| Formula | Space group | Case | expt. | Method | Remark | Result |
|---|---|---|---|---|---|---|
| RbMoO(PO4)Cl | P4/nmm | - | - | harmonic phonons (r2SCAN+U, with PBEsol+U's Born charges) | - | lowest optical phonon frequency at Γ from r2SCAN+U (negative if imaginary) 15 1/cm; r2SCAN+U maximum zone-center phonon frequency without the nonanalytic correction 1139 1/cm; lowest phonon frequency at cell-doubling wave vectors (r2SCAN+U, negative if imaginary) 15 1/cm; lowest phonon frequency ω_min in r2SCAN+U (negative if imaginary, otherwise set to 0) 0 1/cm; highest r2SCAN+U phonon frequency 1167 1/cm; r²SCAN+U mean phonon frequency ⟨ω⟩ 397 1/cm |
| Sc2TiN2 | Immm | - | - | GGA-PBEsol | - | lowest principal resistivity ρ_min at room temperature (phonon scattering only) 16.98 μΩ cm; ratio of the resistivity along the least conductive direction to that along the most conductive 3.42; resistivity due to phonon scattering at 77 K, calculated with Ziman's formula 1.30 μΩ cm; temperature coefficient of the phonon-limited resistivity at room temperature 0.471 % per K; Drude relaxation time at room temperature 12.6 fs; PBEsol plasma energy 4.06 eV |
| NaCu3F7 | C2/c | temperature: 300 | - | Boltzmann equation in PET-OMat, on a structure that the potential relaxed and DFT didn't | - | MLIP-predicted mean relative line width of the phonon modes at room temperature from the Peierls-Boltzmann equation 9.40 % |
| CIPS (CuInP2S6) | Cc | - | - | r2SCAN+rVV10 | - | formation energy -0.45 eV per atom |
| Mn3Ga2O8 | C2/m | - | - | r2SCAN+U | - | total magnetic moment per atom 0.00 μB/atom |
| Rh2Ag | P-3m1 | - | - | r²SCAN | - | λ⟨ω²⟩ (r2SCAN, with any SOC correction) 121 meV²; α²F-weighted log-average phonon energy from r2SCAN, including any correction for SOC 17.8 meV |
| LuPd2Si | Pnma | (201) surface plane | - | r²SCAN | - | work function 4.05 eV |
| ThCu2P2 | P-3m1 | - | - | HSE | - | formation energy -0.91 eV per atom |
| Fe13Si2 | P-1 | - | - | phonons alone in PBEsol, with the spins held in order, at 300 K | - | electron MFP for e-ph scattering ℓe-ph(300 K) 5.4 nm; phonon-limited electrical resistivity at room temperature 29.98 μΩ cm |
| Sc5Si2Sb2 | Cmce | - | - | r2SCAN+rVV10 | - | cell volume per atom 21.3 Å3/atom |
| Ba2W3O10 | C2/m | - | - | r2SCAN+rVV10 | - | D_calc 8.16 g/cc; decomposition energy (negative if stable) 29 meV per atom; atomization energy per atom 6.57 eV per atom; DOS at the Fermi level 0.05 per eV per atom |
| Ir2Au | P-3m1 | - | - | r²SCAN | - | total magnetic moment per atom 0.00 μB/atom |
| Sb4Te3 | R-3m | - | - | rev-vdW-DF2 | - | total magnetic moment per atom 0.00 μB/atom |
| Zr4TiN5 | R-3m | - | - | r²SCAN | - | formation energy -1.91 eV per atom |
| SrIr2P2 | P3_221 | - | - | r2SCAN+rVV10 | - | cell volume per atom 18.4 Å3/atom |
| chalcopyrite zinc germanium phosphide | - | - | thermal conductivity 35 W/(m K) (single crystal, in the basal plane), thermal conductivity 36 W/(m K) (chalcopyrite, single crystal, along c) | r²SCAN | - | aa component of the lattice thermal conductivity tensor at room temperature (BTE with r2SCAN force constants) 41.52 W/m-K; b-axis κl at room temperature obtained by solving the BTE with the r²SCAN functional 41.52 W/m-K; lattice contribution to the c-axis thermal conductivity at room temperature from Boltzmann transport theory at the r2SCAN level 41.68 W/m-K; mean free path above which phonons carry half of the heat at room temperature (Boltzmann transport, r²SCAN) 508.6 nm; lattice contribution to the thermal conductivity at room temperature (directional average, single isotope per element, r2SCAN + BTE) 45.19 W/m-K; fractional four-phonon contribution to the inverse lifetime of heat-carrying phonons at room temperature from Boltzmann transport theory at the r2SCAN level 8.5 % |
| PaZnGa | P63/mmc | (11-20) surface | - | r²SCAN | - | specific surface energy 1.45 J m-2 |
| K3Ni2O4 | Cmcm | - | volume 16.02 Å³/atom (diffraction) | r2SCAN+U | - | cell volume per atom 15.9 Å3/atom |
| NaTa3N5 | Cmcm | - | - | r²SCAN | - | lowest optical phonon frequency ω_opt(Γ) -114 1/cm; highest Γ-point phonon frequency without LO–TO splitting 806 1/cm |
| Ba6Ni5O15 | R32 | - | - | r²SCAN | - | cell volume per atom 13.9 Å3/atom |
| Zr3Ag4Zn2 | I4/mmm | - | - | r²SCAN | - | D_calc 8.47 g/cc; decomposition energy (negative if stable) 105 meV per atom; atomization energy per atom 3.57 eV per atom; DOS at the Fermi level 0.76 per eV per atom |
| chalcopyrite AgGaSe2 | I-42d | - | band gap 1.83 eV (chalcopyrite, 300 K) | HSE | - | calculated energy gap 1.44 eV |
| NaInSe2 | R-3m | - | - | Boltzmann equation in r2SCAN | - | proportion of κL due to wave-like phonon tunnelling at room temperature (Boltzmann equation, r2SCAN) 9.39 %; lattice thermal conductivity anisotropy ratio κ_max/κ_min at room temperature (BTE, r2SCAN) 2.05; κ_lat along the lowest-conductivity axis (T = 300 K, BTE, r²SCAN) 1.13 W/m-K; r2SCAN Boltzmann-equation mean phonon linewidth relative to frequency at room temperature 3.62 %; average lattice thermal conductivity at room temperature (r2SCAN) 1.92 W/m-K |
| Li5NbO5 | C2/m | - | - | Boltzmann equation in r2SCAN | - | proportion of κL due to wave-like phonon tunnelling at room temperature (Boltzmann equation, r2SCAN) 18.88 %; lattice thermal conductivity anisotropy κ_max/κ_min at room temperature (r2SCAN) 2.48; minimum over directions of the r2SCAN lattice thermal conductivity (LTC) at room temperature 2.57 W/m-K; mode-averaged phonon linewidth normalized by frequency at room temperature with the r2SCAN meta-GGA 5.6 %; orientation-averaged phonon thermal conductivity at room temperature from r²SCAN Boltzmann transport calculations 3.94 W/m-K |
| SbS2 | P2_1 | - | - | AMSET without the carriers' screening of phonons (r2SCAN's bands fitted to HSE06's, with spin-orbit coupling) | - | POP share of the total hole scattering rate at 600 K (pure crystal) 96 %; ratio of the maximum p-type power factor along the best axis to the worst-axis power factor at the same carrier concentration (AMSET, 600 K) 2.4; doping-optimised p-type AMSET power factor along the most favourable axis at 600 K 6.8 μW/(cm K²); electrical conductivity σ computed with AMSET for 10¹⁹ cm⁻³ hole doping at 600 K 11 S/cm; μp from AMSET at 600 K and 10¹⁹ holes/cm³ 7 cm²/(V s) |
| Ag3Au2Sn | Fddd | (110) surface plane | - | r²SCAN | - | specific surface energy 0.73 J m-2 |
| La4Co2Sn5 | C2/m | - | - | r²SCAN | - | median-to-maximum ratio of the plasma frequencies along the three principal axes 0.77; solar-weighted absorptance of a planar surface 49 %; visible light transmission (VLT) at 200 nm film thickness 0.00 %; localised surface plasmon Q factor (−ε1/ε2) for 555 nm light 0.00; reflectance R at λ = 555 nm 49 %; absolute reflectance anisotropy between polarizations at 555 nm 8 points |
| GaGe3C3N | Pm | (011) surface plane | - | r²SCAN | may be polar | specific surface energy 2.24 J m-2 |
| Sr2Zn3O5 | Immm | (010) surface | - | r²SCAN | - | VBM depth below vacuum 4.40 eV |
| AgInSnSe4 | I-4 | - | - | r2SCAN+rVV10 | - | D_calc 5.61 g/cc; decomposition energy (negative if stable) 6 meV per atom; atomization energy per atom 3.34 eV per atom |
| dimolybdenum carbide | P-31m | - | Mo2C (phase not stated): bulk modulus 307 GPa | r²SCAN | - | bulk modulus K 311 GPa |
| chalcopyrite silver aluminum telluride | - | - | - | strained cells' levels (r2SCAN, without spin-orbit coupling) | - | conduction-band deformation potential 6.6 eV |